Calculated properties

formula & symmetry & case & functional & remark & result & experimental value \\
\hline
Cd2SnO4 & C2/m & (010) surface, 8.2 Å film & DFT-r2SCAN & - & theoretical smallest direct gap 1.245 eV & - \\
RbKCd2As2 & P-3m1 & (11-20) surface, 6.8 Å film & DFT-HSE06 & - & mean distance to the nearest neighbour 2.826 Å; distance between the film's outermost nuclei 4.969 Å; shortest distance between two atoms 2.497 Å & - \\
LaZnNiGe2 & I-4m2 & - & DFT-HSE06 & - & density of states within about 0.4 eV of the Fermi level 0.233 states/eV per atom & - \\
In4Au8BiSb3 & Fmm2 & - & DFT-PBEsol & - & formation energy -0.14 eV per atom & - \\
Li2MgCoN2 & R3m & - & SOGGA & not the ground state & net magnetic moment 0.36 μB per atom & - \\
BaCrO4 (barium chromate(VI)) & Cmcm & (001) facet, slab thickness = 15.9 Å & PET-MAD-S 1.6 (machine-learned potential) & - & surface energy 0.29 J/m² & - \\
ZrTiO4 (zirconium titanate) & I41md & - & HSEsol & - & theoretical band gap 3.91 eV & ZrTiO4 (alloy, Pbcn): band gap 3.65 eV (diffuse reflectance at room temperature) \\
HfPd5Cu2 & I4/mmm & (100) surface, 4.0 Å film & DFT-HSE06 & - & work function 4.67 eV & - \\
LaNiO6At & P312 & neutral F interstitial, 27-atom cell & DFT-HSE06 & - & theoretical gap between filled and empty levels 1.086 eV; net spin moment of the cell 1 μB; largest spin moment on one atom 0.145 μB & - \\
Sr2RhZn & R3m & - & DFT-r2SCAN & - & volume 32.6 Å³ per atom & - \\
RuB (ruthenium monoboride) & - & (11-20) slab, approximately 7 Å thick, with Fe on the outermost Ru sites & DFT-r2SCAN & - & work function 4.03 eV & - \\
W2Si3Ge (010) surface & Amm2 & slab thickness = 9.1 Å & DFT-r2SCAN & doubtful & density of states within about 0.2 eV of the Fermi level 0.431 states/eV per atom & - \\
CaPtAl & Pbcm & (010) surface, 3.8 Å film & r2SCAN+SOC & - & theoretical band gap 0.00 eV & - \\
La6CN2O3 & C2/m & neutral lanthanum vacancy (V_La) (next to 3 N and 3 O), 36-atom host supercell, chemical potentials taken from the elemental phases & WC & doubtful: it includes the strain energy of another functional's geometry & formation energy 3.56 eV & - \\
BaMoO4 (barium molybdate(VI)) & P21/m & (001) facet, slab thickness = 14.9 Å & DFT-HSE06 & - & ionization potential 6.68 eV & - \\
cubic Laves phase TiCr2 & - & silver replacing titanium (Ag_Ti), doped with 25% silver & AM05 & - & density of states within about 0.4 eV of the Fermi level 1.034 states/eV per atom & - \\
Hf2AsP & R-3m & tantalum replacing hafnium (Ta_Hf), site fraction 1/32 & DFT-HSE06 & - & density of states within about 0.4 eV of the Fermi level 0.329 states/eV per atom & - \\
Hf2NiZnN & P4/nmm & (101) surface, 13.0 Å film & DFT-r2SCAN & - & mean distance to the nearest neighbour 2.291 Å; distance between the film's outermost nuclei 12.91 Å; shortest distance between two atoms 2.047 Å & - \\
Sc6PtBi2 & P31m & - & DFT-HSE06 & - & density of states within about 0.4 eV of the Fermi level 0.845 states/eV per atom & - \\
Au3Ag2In3 & P63/mcm & - & DFT-r2SCAN & - & volume 20.5 Å³ per atom & - \\
Fe9PtPdNi & Amm2 & neutral interstitial hydrogen atom (H_i), 24 atoms/cell & DFT-PBEsol & - & largest shift of a host atom 0.062 Å & - \\
double perovskite lanthanum zinc titanate & - & sulfur replacing oxygen (S_O) (site 3 of 3), site fraction 1/24 & r2SCAN+rVV10 & - & theoretical widest gap near the Fermi level 2.979 eV; theoretical gap between filled and empty levels 2.979 eV & undoped La2ZnTiO6 (P21/c): band gap 3.9 eV (powder, diffuse reflectance) \\
Ca2Cu2Ga (100) surface & Immm & slab thickness = 8.5 Å & r2SCAN+D3(BJ)-ATM & - & surface energy 1.09 J/m² & - \\
Ti8GaC4 & I4/m & neutral interstitial oxygen atom (O_i), 26-atom host supercell, chemical potentials taken from the elemental phases & DFT-r2SCAN & - & formation energy -4.37 eV & - \\